First-principles data

CuAu-ordered GaInP₂, -1% uniaxial strain parallel to [001] / DFT (r2SCAN) / volume: 22.8 Å³ per atom
AgLa₂Mg (Fm-3m) / hybrid DFT (HSE06) (remark: without LO-TO splitting) / top optical phonon: 197 cm⁻¹
FeB2 (P63/mmc) / DFT-PBEsol / volume: 7.4 Å³ per atom [lab value: FeB2 (P6/mmm): volume 8.12 Å³/atom (diffraction)]
Ni₂PtSc₃ (P4/mmm) / MACE-MPA-0 (machine-learned potential) / bulk modulus: 115 GPa
Cu2ZnSnSe2S2 (Cmm2) / DFT-PBEsol / bulk modulus: 73 GPa
α-plumbous oxide (P4/nmm), -1.5% uniaxial strain parallel to [001] / DFT (LDA) / energy relative to the unstrained cell: 0.264 meV/atom / uniaxial stress, positive in tension: -0.309 GPa
AlInHf₄ (P-6m2) / DFT-PBEsol / resistivity at 300 K: 54.4 μΩ cm
BaCaSbF (P4/nmm) / DFT (r2SCAN) / volume: 29.7 Å³ per atom
Ca₃STe₂ (I4/mmm) / DD-r2SCANH / calculated band gap: 2.92 eV
V₃B₄ (Immm), +2% strain along [100], no Poisson relaxation / DFT (r2SCAN) / lowest optical phonon at the zone centre (negative if imaginary): 242.1 cm⁻¹
RbMgCl₃ (rubidium magnesium trichloride) (Pm-3m), +0.5% (110) biaxial strain / PBEsol+D3 / lowest optical phonon at the zone centre (negative if imaginary): 80.44 cm⁻¹
GaIn₂N₂As (P3m1), +1.5% shear, axes [1-100] and [11-20] / hybrid DFT (HSE06) / calculated band gap: 0.00 eV